DFT results

When Mg5S3Se2 (Immm) is calculated with HSE06 hybrid DFT, the length of lattice vector a is 3.744 Å, the b is 5.311 Å, the c is 18.77 Å, the ρ is 3.343 g/cm³, the mean distance to the closest neighbouring atom is 2.616 Å and the average bond length from Se to its 6 closest atoms is 2.698 Å.
When TaNb2Mo5 (I4/mmm, no. 139) is calculated with r2SCAN meta-GGA, the length of lattice vector a is 4.526 Å and the c is 12.81 Å.
We ran DFT (PBEsol) on the La_Sr defect in Sr2CaAg2 (P4/mbm, no. 127) (1/12 substitution) and found that its length of lattice vector a is 8.289 Å, its c is 4.518 Å, its mean dopant-site bond length (CN = 6) is 3.249 Å and its atomic volume change ΔΩ/Ω0 is -0.647 %.
We ran r2SCAN meta-GGA on the Hf_Sc defect in NiAs-type ScTe (1/24 substitution) and found that its length of lattice vector a is 4.143 Å, its c is 6.890 Å, its mean dopant-site bond length (CN = 6) is 2.938 Å and its atomic volume change ΔΩ/Ω0 is -0.370 %.
When RbScS2 (R-3m, no. 166) is calculated with HSE06 hybrid DFT, the length of lattice vector a is 3.850 Å, the c is 22.72 Å, the ρ is 3.322 g/cm³, the mean distance to the closest neighbouring atom is 2.783 Å and the shortest interatomic distance is 2.619 Å. When RbScS2 (R-3m) is measured, a = 3.83 Å (single crystal, single-crystal X-ray diffraction).
When the Cr_Fe defect in FePd5Au2 (I4/mmm, no. 139) (1/4 substitution) is calculated with r2SCAN meta-GGA, the length of lattice vector a is 5.654 Å, the c is 7.695 Å, the mean dopant-site bond length (CN = 12) is 2.822 Å and the atomic volume change ΔΩ/Ω0 is 0.367 %.
When Sc15RuN16 (Im-3m, no. 229) is calculated with r2SCAN meta-GGA, the length of lattice vector a is 8.948 Å.
When the P_Se defect (site 3 of 4) in Hf3VS4Se4 (Pm, no. 6) (12.5% P doping) is calculated with r2SCAN+D3(BJ), the length of lattice vector a is 5.899 Å, the b is 3.607 Å, the c is 12.48 Å, the mean dopant-site bond length (CN = 3) is 2.402 Å and the atomic volume change ΔΩ/Ω0 is -1.001 %.
We ran HSE06 hybrid DFT on the S_F defect (site 1 of 2) in Cd4OF6 (P4_2/nmc, no. 137) (1/24 substitution) and found that its length of lattice vector a is 7.574 Å, its c is 5.529 Å, its mean dopant-site bond length (CN = 4) is 2.521 Å and its atomic volume change ΔΩ/Ω0 is 2.483 %.
We ran r2SCAN meta-GGA on the Sb_P defect (site 5 of 6) in TaNb3AsP3 (Cm, no. 8) (1/12 substitution) and found that its length of lattice vector a is 15.37 Å, its b is 3.411 Å, its c is 12.06 Å, its mean dopant-site bond length (CN = 6) is 2.690 Å and its atomic volume change ΔΩ/Ω0 is 2.034 %.
When the Sn_Ge defect (8-fold site) in Pd25Ge9 (P-3, no. 147) (1/9 substitution) is calculated with r2SCAN meta-GGA, the length of lattice vector a is 7.413 Å, the c is 10.76 Å, the mean dopant-site bond length (CN = 8) is 2.656 Å and the atomic volume change ΔΩ/Ω0 is 1.258 %.
We ran r2SCAN meta-GGA on the Cu_Ni defect in Sc3Ni2Ga (P4/mmm, no. 123) (1/8 substitution) and found that its length of lattice vector a is 3.203 Å, its c is 9.790 Å, its mean dopant-site bond length (CN = 8) is 2.771 Å and its atomic volume change ΔΩ/Ω0 is 0.680 %.